First-principles data

FeTi [Pm-3m, No. 221] by DFT (LDA) => enthalpy of formation -0.46 eV per atom [observed: formation enthalpy = -45 kJ/mol (at 298 K, by solution calorimetry)]
F4MgSr [P21, No. 4] by vdW-DF-cx => enthalpy of formation -3.81 eV per atom
alpha-O3Rh2 by PET-MAD (a learned potential that was trained on r2SCAN), at its own relaxed structure and not DFT's => enthalpy of formation -0.89 eV per atom [observed: O3Rh2 (phase not stated): formation enthalpy = -91.5 kcal/mol (298 K)]
Br2Ti [P-3m1, No. 164] by revPBE+D3 => enthalpy of formation -1.03 eV per atom [observed: formation enthalpy = -405.4 kJ/mol (298.15 K)]
cubanite (CuFe2S3) [Pnma] by RPBE => enthalpy of formation -0.36 eV per atom
GdPd [Cmcm, No. 63] by DFT-r2SCAN => enthalpy of formation -0.85 eV per atom [observed: formation enthalpy = -165 kJ/mol, or -0.856 eV per atom (by direct synthesis calorimetry)]
γ-CsI3Pb [Pnma, No. 62] by rev-vdW-DF2 => enthalpy of formation -1.03 eV per atom [observed: formation enthalpy = -538.9 kJ/mol (solution calorimetry in DMSO)]
Pb2Pd [I4/mcm, No. 140] by B3LYP => enthalpy of formation -0.27 eV per atom
AuCl4Rb [C2/c, No. 15] by LAK => enthalpy of formation -1.23 eV per atom [observed: formation enthalpy = -614 kJ/mol, or -1.06 eV/atom (isoperibol solution calorimetry)]
CdCsDySe3 [Cmcm, No. 63] by revPBE+D3 => enthalpy of formation -1.35 eV per atom
O11Pr2Te4 [C2/c, No. 15] by r2SCAN+rVV10, corrected for spin-orbit coupling => enthalpy of formation -1.99 eV per atom
perovskite F3KMg by vdW-DF-cx => enthalpy of formation -3.39 eV per atom
olivine-type Cd2GeO4 by DFT-HSE06 => enthalpy of formation -1.42 eV per atom
Ce3Ga3Ge2O10S3 [P-62c, No. 190] by DFT (LDA) => enthalpy of formation -2.29 eV per atom
AuCdCsS2 [Cmme, No. 67] by r2SCAN+rVV10, corrected for spin-orbit coupling => enthalpy of formation -0.87 eV per atom
B4U [P4/mbm, No. 127] by PET-OMATPES (a learned potential that was trained on r2SCAN), at its own relaxed structure and not DFT's => enthalpy of formation -0.55 eV per atom [observed: formation enthalpy = -245.7 kJ/mol (298 K)]